Calculated properties

Crystal; Space group; System; experimental value; Functional; Result
CuGe3Y2; Fmmm, orthorhombic; -; -; DFT-PBEsol; volume 19.3 A^3/atom
nickeline (AsNi); P63/mmc, hexagonal; (11-24)-oriented surface, ISPIN = 1; -; DFT-PBEsol; E_surf 1.13 J m-2
Cu5Li2O14Si4; P-1, triclinic; -; -; r2SCAN+U; K_0 84 GPa
BiF6Na; R-3, rhombohedral; -; volume = 16.36 Å³/atom (diffraction); r2SCAN+rVV10; volume 14.7 A^3/atom